Computed values

When rhombohedral Na₂CaSc₂S₅ (space group R3m, no. 160) is calculated with r2SCAN+rVV10, the ΔEf is -2.06 eV/atom.

We ran r²SCAN on TlCuSe (space group Pnma) and found that its ΔEf is -0.32 eV/atom. In experiments on TlCuSe (P4/nmm), the formation enthalpy is -81.37 kJ/mol (298 K, EMF of cells with a Cu+ solid electrolyte).

When trigonal EuTiNb₂N₄ (space group P3̄m1, no. 164) is calculated with HSE, the ΔEf is -1.31 eV/atom.

When tetragonal URh₂Be₂ (space group P4/nmm, no. 129) is calculated with r²SCAN, the ΔEf is -0.48 eV/atom.

When rhombohedral Ag₂FeNbO₆ (space group R3, no. 146) is calculated with GGA-PBE, the ΔEf is -1.30 eV/atom.

When Sc(CN2)F (space group P2/m) is calculated with r²SCAN, the ΔEf is -1.75 eV/atom.

We ran GGA-PBE on monoclinic LaScSiO₅ (space group C2/c, no. 15) and found that its ΔEf is -3.28 eV/atom.

When tetragonal RbLuF₄ (space group P4/mmm, no. 123) is calculated with GGA-PBE, the ΔEf is -3.57 eV/atom.